Computed values

orthorhombic ordered Ta₀.₇₅Nb₀.₂₅C (Fmmm, orthorhombic)
functional: LDA
computed Eg: 0.00 eV

hexagonal ordered W₀.₂₅Mo₀.₇₅S₂ (P6̄m2, hexagonal)
functional: HSE06@PBE
computed Eg: 1.36 eV

KBaI3 (P4/mbm)
functional: PW91
computed Eg: 3.48 eV

orthorhombic GeHf₂O₆ (C222, orthorhombic), (100) biaxial strain, ε = +1%
functional: PW91
computed Eg: 4.30 eV

orthorhombic phosphorus (Cmce, orthorhombic)
functional: TPSS
computed Eg: 0.00 eV
measured: band gap 0.3 eV (black phosphorus, direct)

orthorhombic iron diantimonide (Pnnm, orthorhombic), (010) biaxial strain, ε = -0.75%
functional: PBE
computed Eg: 0.00 eV
measured: unstrained FeSb2 (Pnnm): band gap 0.05 eV

alpha-germanium telluride, (0001) plane strained biaxially by +2%, remaining dimensions unchanged
functional: GW (G0W0@PBE)
computed Eg: 0.61 eV
measured: unstrained GeTe (distorted rock salt, R3m): band gap 0.6 eV

monoclinic ordered AlTa₀.₅Nb₀.₅O₄ (Cm, monoclinic), (010) plane strained biaxially by +2.4%, remaining dimensions unchanged
functional: SCAN
computed Eg: 4.12 eV

triclinic Ba₂LaRuO₆ (P1̄, triclinic)
functional: PBEsol
remark: doubtful: the gap is so narrow that the bands may be crossed or inverted
computed Eg: 0.12 eV

zinc-blende SiGe (F-43m)
functional: PBE
computed Eg: 0.63 eV
measured: Si0.5Ge0.5 (alloy, amorphous): optical gap 1.43 eV (film, hydrogenated a-Si,Ge:H, about 50 at.% Ge, magnetron sputtered, Tauc plot)

orthorhombic strontium zirconate (Imma, orthorhombic), (001) plane strained biaxially by -2.4%, remaining dimensions unchanged
functional: PBE
computed Eg: 3.66 eV

monoclinic scandium aluminate (C2/m, monoclinic), (001) biaxial strain, ε = -1.6%
functional: r²SCAN
computed Eg: 4.75 eV

wurtzite indium arsenide (P6₃mc, hexagonal)
functional: HSEsol
computed Eg: 0.40 eV
measured: InAs (wurtzite, P63mc): band gap 0.44 eV (nanostructure, 300 K, polarized photocurrent spectroscopy)

monoclinic scandium tantalate (P2₁, monoclinic)
functional: rev-vdW-DF2
computed Eg: 3.17 eV

monoclinic ordered In₀.₂₅Ga₀.₅Al₀.₂₅P (Cm, monoclinic), (010) biaxial strain, ε = +1%
functional: PBEsol
computed Eg: 1.15 eV

monoclinic HfPtSe₄ (P2/m, monoclinic), (100) biaxial strain, ε = +2%
functional: LDA (VWN)
computed Eg: 0.00 eV

rhombohedral VCr₂AlO₆ (R3, rhombohedral), (0001) biaxial strain, ε = -1%
functional: HSEsol
remark: not the ground state
computed Eg: 3.10 eV

monoclinic Hf₃Nb₂Mo₃N₈ (Pm, monoclinic), -1.5% uniaxial strain parallel to [100]
functional: rVV10
computed Eg: 0.00 eV

1T-HfS2 (P-3m1), +2% uniaxial strain along [1-100], other dimensions held
functional: HSE06@PBE
computed Eg: 1.79 eV
measured: unstrained HfS2 (P-3m1): band gap 2.0 eV (indirect)

Cd2SeTe (P3m1), +2.4% biaxial strain in the (0001) plane, other dimensions held
functional: PBE
computed Eg: 0.15 eV

tetragonal SnSi₂ (I4̄m2, tetragonal), (110) plane strained biaxially by +1.6%, remaining dimensions unchanged
functional: PBEsol
computed Eg: 0.18 eV

YTaO4 (P-4m2)
functional: GW (G0W0@PBE)
computed Eg: 3.66 eV
measured: YTaO4 (phase not stated): optical gap 5.1 eV (absorbance spectrum)

BP (Fmm2)
functional: optB88-vdW
remark: doubtful: the gap is so narrow that the bands may be crossed or inverted
computed Eg: 0.14 eV
measured: BP (F-43m): band gap 2.2 eV (powder, optical spectroscopy)

RuAl2B6 (R-3m), R-3m order with 58% unlike pairs
functional: r²SCAN
computed Eg: 0.00 eV